Calculated properties

* HfGeTe$_{4}$ (Cmc2$_{1}$): Boltzmann equation in r²SCAN+rVV10 Wigner coherence term as a fraction of the total lattice thermal conductivity at 300 K (r2SCAN, Boltzmann transport) 1.00 %, lattice thermal conductivity anisotropy ratio κ$_{max}$/κ$_{min}$ at 300 K (BTE, r2SCAN) 6.67, minimum over directions of the lattice thermal conductivity (LTC) at 300 K using r²SCAN with a dispersion correction 0.96 W/mK, r2SCAN+vdW average phonon linewidth-to-frequency ratio at 300 K 1.3 %, orientation-averaged phonon thermal conductivity at 300 K from r²SCAN Boltzmann transport calculations 3.27 W/mK
* CaCu2SiTeSe3 (Cm): Boltzmann equation in r²SCAN Wigner coherence term as a fraction of the total lattice thermal conductivity at 300 K (r2SCAN, Boltzmann transport) 14.65 %, lattice thermal conductivity anisotropy ratio κ$_{max}$/κ$_{min}$ at 300 K (BTE, r2SCAN) 1.25, lowest principal lattice thermal conductivity at 300 K from the phonon Boltzmann equation with r2SCAN force constants 1.11 W/mK, r2SCAN average phonon linewidth-to-frequency ratio at 300 K 5.1 %, orientation-averaged phonon thermal conductivity at 300 K from r²SCAN Boltzmann transport calculations 1.23 W/mK
* ZnAs (zinc monoarsenide) (Pbca): Boltzmann equation in r²SCAN Wigner coherence term as a fraction of the total lattice thermal conductivity at 300 K (r2SCAN, Boltzmann transport) 6.23 %, r2SCAN anisotropy ratio (max/min) of the lattice thermal conductivity κ$_{L}$ at 300 K 1.24, lowest directional κ$_{L}$ at 300 K (r2SCAN) 2.87 W/mK, r2SCAN average phonon linewidth-to-frequency ratio at 300 K 3.9 %, orientation-averaged phonon thermal conductivity at 300 K from r²SCAN Boltzmann transport calculations 3.30 W/mK; vs expt.: thermal conductivity 2 W/(m K) (295 K, total conductivity measured at 2-400 K)
* Ti$_{3}$O$_{3}$N$_{2}$ (Cmcm): Boltzmann equation in r²SCAN Wigner coherence term as a fraction of the total lattice thermal conductivity at 300 K (r2SCAN, Boltzmann transport) 6.65 %, lattice thermal conductivity anisotropy ratio κ$_{max}$/κ$_{min}$ at 300 K (BTE, r2SCAN) 1.22, lowest principal lattice thermal conductivity at 300 K from the phonon Boltzmann equation with r2SCAN force constants 8.81 W/mK, average phonon broadening relative to mode frequency at 300 K from the BTE with the r2SCAN functional 2.83 %, orientation-averaged phonon thermal conductivity at 300 K from r²SCAN Boltzmann transport calculations 10.03 W/mK, direction-averaged κ$_{L}$ (r2SCAN, 300 K, 20 nm grains) 3.94 W/mK
* USrBa$_{2}$O$_{6}$ (P2$_{1}$/c): Boltzmann equation in r²SCAN Wigner coherence term as a fraction of the total lattice thermal conductivity at 300 K (r2SCAN, Boltzmann transport) 19.18 %, lattice thermal conductivity anisotropy ratio κ$_{max}$/κ$_{min}$ at 300 K (BTE, r2SCAN) 1.14, lowest principal lattice thermal conductivity at 300 K from the phonon Boltzmann equation with r2SCAN force constants 1.63 W/mK, average phonon broadening relative to mode frequency at 300 K from the BTE with the r2SCAN functional 4.26 %, orientation-averaged phonon thermal conductivity at 300 K from r²SCAN Boltzmann transport calculations 1.73 W/mK
* Th$_{2}$N$_{2}$Te (I4/mmm): Boltzmann equation in r²SCAN Wigner coherence term as a fraction of the total lattice thermal conductivity at 300 K (r2SCAN, Boltzmann transport) 1.01 %, lattice thermal conductivity anisotropy ratio κ$_{max}$/κ$_{min}$ at 300 K (BTE, r2SCAN) 5.05, lowest principal lattice thermal conductivity at 300 K from the phonon Boltzmann equation with r2SCAN force constants 2.87 W/mK, average phonon broadening relative to mode frequency at 300 K from the BTE with the r2SCAN functional 0.94 %, average lattice thermal conductivity at 300 K (r2SCAN) 10.61 W/mK
* huttonite (thorium silicate): Boltzmann equation in r²SCAN Wigner coherence term as a fraction of the total lattice thermal conductivity at 300 K (r2SCAN, Boltzmann transport) 9.81 %, lattice thermal conductivity anisotropy ratio κ$_{max}$/κ$_{min}$ at 300 K (BTE, r2SCAN) 1.28, lowest principal lattice thermal conductivity at 300 K from the phonon Boltzmann equation with r2SCAN force constants 3.45 W/mK, r2SCAN average phonon linewidth-to-frequency ratio at 300 K 1.9 %, orientation-averaged phonon thermal conductivity at 300 K from r²SCAN Boltzmann transport calculations 3.85 W/mK
* CdCuAgSiS$_{4}$ (I$\bar{4}$): Boltzmann equation in r²SCAN Wigner coherence term as a fraction of the total lattice thermal conductivity at 300 K (r2SCAN, Boltzmann transport) 7.75 %, lattice thermal conductivity anisotropy ratio κ$_{max}$/κ$_{min}$ at 300 K (BTE, r2SCAN) 1.39, lowest principal lattice thermal conductivity at 300 K from the phonon Boltzmann equation with r2SCAN force constants 1.28 W/mK, average phonon broadening relative to mode frequency at 300 K from the BTE with the r2SCAN functional 4.14 %, orientation-averaged phonon thermal conductivity at 300 K from r²SCAN Boltzmann transport calculations 1.61 W/mK
* ZnBiO$_{3}$ (R3): Boltzmann equation in r²SCAN Wigner coherence term as a fraction of the total lattice thermal conductivity at 300 K (r2SCAN, Boltzmann transport) 27.77 %, lattice thermal conductivity anisotropy ratio κ$_{max}$/κ$_{min}$ at 300 K (BTE, r2SCAN) 1.08, lowest principal lattice thermal conductivity at 300 K from the phonon Boltzmann equation with r2SCAN force constants 1.90 W/mK, average phonon broadening relative to mode frequency at 300 K from the BTE with the r2SCAN functional 6.91 %, orientation-averaged phonon thermal conductivity at 300 K from r²SCAN Boltzmann transport calculations 1.99 W/mK
* Cu2BeSiTe4 (I-4): Boltzmann equation in r²SCAN+rVV10 Wigner coherence term as a fraction of the total lattice thermal conductivity at 300 K (r2SCAN, Boltzmann transport) 0.41 %, lattice thermal conductivity anisotropy ratio κ$_{max}$/κ$_{min}$ at 300 K (BTE, r2SCAN) 1.04, lowest principal lattice thermal conductivity at 300 K from the phonon Boltzmann equation with r2SCAN force constants 12.21 W/mK, r2SCAN+vdW average phonon linewidth-to-frequency ratio at 300 K 0.8 %, orientation-averaged phonon thermal conductivity at 300 K from r²SCAN Boltzmann transport calculations 12.50 W/mK
* Li$_{2}$Si$_{2}$O$_{5}$ (lithium disilicate) (Ccc2): Boltzmann equation in r²SCAN Wigner coherence term as a fraction of the total lattice thermal conductivity at 300 K (r2SCAN, Boltzmann transport) 6.70 %, r2SCAN anisotropy ratio (max/min) of the lattice thermal conductivity κ$_{L}$ at 300 K 1.66, lowest directional κ$_{L}$ at 300 K (r2SCAN) 6.69 W/mK, r2SCAN average phonon linewidth-to-frequency ratio at 300 K 1.6 %, orientation-averaged phonon thermal conductivity at 300 K from r²SCAN Boltzmann transport calculations 8.72 W/mK
* Cd4ZnS5 (R3m): Boltzmann equation in r²SCAN Wigner coherence term as a fraction of the total lattice thermal conductivity at 300 K (r2SCAN, Boltzmann transport) 1.55 %, lattice thermal conductivity anisotropy ratio κ$_{max}$/κ$_{min}$ at 300 K (BTE, r2SCAN) 1.12, lowest principal lattice thermal conductivity at 300 K from the phonon Boltzmann equation with r2SCAN force constants 6.96 W/mK, average phonon broadening relative to mode frequency at 300 K from the BTE with the r2SCAN functional 1.55 %, average lattice thermal conductivity at 300 K (r2SCAN) 7.54 W/mK
* SrSi$_{2}$O$_{5}$ (Cmce): Boltzmann equation in r²SCAN Wigner coherence term as a fraction of the total lattice thermal conductivity at 300 K (r2SCAN, Boltzmann transport) 7.53 %, average phonon broadening relative to mode frequency at 300 K from the BTE with the r2SCAN functional 1.58 %, orientation-averaged phonon thermal conductivity at 300 K from r²SCAN Boltzmann transport calculations 6.08 W/mK
* Zn4SeS3 (R3m): Boltzmann equation in r²SCAN Wigner coherence term as a fraction of the total lattice thermal conductivity at 300 K (r2SCAN, Boltzmann transport) 1.54 %, lattice thermal conductivity anisotropy ratio κ$_{max}$/κ$_{min}$ at 300 K (BTE, r2SCAN) 1.13, lowest principal lattice thermal conductivity at 300 K from the phonon Boltzmann equation with r2SCAN force constants 17.17 W/mK, average phonon broadening relative to mode frequency at 300 K from the BTE with the r2SCAN functional 1.69 %, orientation-averaged phonon thermal conductivity at 300 K from r²SCAN Boltzmann transport calculations 18.66 W/mK
* WLu$_{2}$O$_{6}$ (P2/c): Boltzmann equation in r²SCAN Wigner coherence term as a fraction of the total lattice thermal conductivity at 300 K (r2SCAN, Boltzmann transport) 9.65 %, r2SCAN anisotropy ratio (max/min) of the lattice thermal conductivity κ$_{L}$ at 300 K 1.3, lowest directional κ$_{L}$ at 300 K (r2SCAN) 4.38 W/mK, r2SCAN average phonon linewidth-to-frequency ratio at 300 K 2.0 %, orientation-averaged phonon thermal conductivity at 300 K from r²SCAN Boltzmann transport calculations 5.10 W/mK
* CsSmCdSe3 (Cmcm): Boltzmann equation in r²SCAN Wigner coherence term as a fraction of the total lattice thermal conductivity at 300 K (r2SCAN, Boltzmann transport) 8.56 %, lattice thermal conductivity anisotropy ratio κ$_{max}$/κ$_{min}$ at 300 K (BTE, r2SCAN) 4.00, lowest principal lattice thermal conductivity at 300 K from the phonon Boltzmann equation with r2SCAN force constants 0.39 W/mK, average phonon broadening relative to mode frequency at 300 K from the BTE with the r2SCAN functional 2.59 %, average lattice thermal conductivity at 300 K (r2SCAN) 1 W/mK